crystal  symmetry  case  functional  calculated lowest direct bandgap [eV]  observed
ScGe2SbSe5  P3m1, No. 156  -2.25% biaxial strain in the (0001) plane  rev-vdW-DF2  0.702  -
moly disulfide (MoS2)  -  2D form, -0.8% biaxial strain in its plane  DFT (PBEsol)  1.892  -
SnSe  -  sheet, on the lattice of PbSe  PW91  0.912  -
ordered Sc0.5In0.5N  P-3m1, No. 164  +2.4% uniaxial strain along [0001]  DFT (LDA)  0.935  -
Al4Se3S  P3m1  +1.5% biaxial strain in the (0001) plane  HSE06@PBE  2.682  -
ordered Mg0.75Zn0.25O  Pm-3m, No. 221  -  HSEsol  4.846  -
TiAsCl  P3m1  +0.5% biaxial strain in the (0001) plane  DFT (LDA)  0.845  -
Sn2BiTaO6  R-3  on the lattice of Pb2BiTaO6  DFT (LDA)  2.012  -
ordered Ge0.25Si0.75O2  Immm, No. 71  +2.25% biaxial strain in the (001) plane  HSE06@PBE  5.350  -
wurtzite aluminum monophosphide  P6_3mc, No. 186  at 1 GPa  GW (G0W0@LDA)  3.279  AlP (F-43m) at ambient pressure: smallest direct gap 3.56 eV (300 K)
AlBN2  Amm2, No. 38  at 1 GPa  optB88-vdW  3.410  -
Si3Ge3N8  Pm  +4.5% shear strain between [100] and [010]  HSE06@PBE  4.642  -
SiO2  P212121  -  optB88-vdW  5.384  SiO2 (P42/mnm): optical gap 8.75 eV (single crystal, 290 K, optical absorption threshold)
K2NiF4-type barium orthoplumbate  -  +1.8% shear strain between [001] and [110]  HSE06@PBE  2.840  -
cubic ceric oxide  -  +3% shear strain between [110] and [001]  RPBE  1.875  unstrained CeO2 (cubic fluorite, Fm-3m): smallest direct gap 3.27 eV (powder, UV-vis absorption)
SnGe2SiO8  C2/m  -0.5% uniaxial strain along [001]  HSE06@PBE  3.729  -